When WMoS$_4$ (space group #187) (uniaxial strain ε = +1.5% along [0001]) is calculated with rev-vdW-DF2, the volume is 18.2 Å³ per atom. We ran PET-OMat-S (machine-learned potential) on Ti$_2$NbN$_3$ (space group #71) and found that its volume is 10.1 Å³ per atom. When matlockite-type LaOCl ((100) plane strained biaxially by +4.5%) is calculated with PET-OMAD-S (machine-learned potential), the volume is 19.9 Å³ per atom. In the lab, unstrained LaOCl (P4/nmm) shows a volume of 19.47 Å³/atom (293 K, diffraction). We ran RPBE on LaLuAl$_2$O$_6$ (space group #123) and found that its volume is 10.8 Å³ per atom. When HfZrTiGeO8 (space group I-4) is calculated with MACE-MPA-0 (machine-learned potential), the volume is 10.9 Å³ per atom. When YScP$_2$ (space group #123) is calculated with PW91, the volume is 20.8 Å³ per atom. We ran GGA-PBE on Ga$_2$SbAs$_3$ (space group #44) and found that its volume is 26.0 Å³ per atom. When InGaAsN (space group #24) is calculated with GGA-PBEsol, the volume is 18.4 Å³ per atom. We ran PBE+D3(BJ) on TaWS$_2$Se$_2$ (space group #156) ((0001) plane strained biaxially by +1.5%) and found that its volume is 19.8 Å³ per atom. When Ir2PtNiSi4 (space group Amm2) (-1.2% biaxial strain in the (010) plane) is calculated with PET-OMat-S (machine-learned potential), the volume is 13.5 Å³ per atom. We ran r2SCAN+D3(BJ) on Mo$_4$SSe$_7$ (space group #6) ((001) plane strained biaxially by -1.5%) and found that its volume is 19.7 Å³ per atom. We ran SevenNet-0 (machine-learned potential) on LaPb$_2$NbO$_6$ (space group #123) and found that its volume is 16.5 Å³ per atom.